Calculated properties

| Crystal | Space group | Case | Method | Remark | Result | observed |
|---|---|---|---|---|---|---|
| Sc2VZn | P4/mmm | on the lattice of Sc2NbZn | HSE06 hybrid DFT | - | mean density of states in a window of roughly ±0.2 eV centred on EF 0.651 states/eV per atom | - |
| CdZn2Se3 | Imm2 | - | r2SCAN meta-GGA | - | mean atomic volume 24.6 Å³ per atom | - |
| dialuminum triselenide (Al2Se3) | Cc | +1% (001) biaxial strain | HISS | - | calculated direct band gap 3.454 eV; elastic strain energy 0.943 meV/atom; mean biaxial stress (tension positive) 0.586 GPa | unstrained Al2Se3 (Cc): band gap = 3.1 eV |
| ZrCuIn | F-43m | on the lattice of ZrAuIn | DFT-LDA | without LO-TO splitting | maximum zone-center phonon frequency (no LO-TO splitting) 174 cm⁻¹ | - |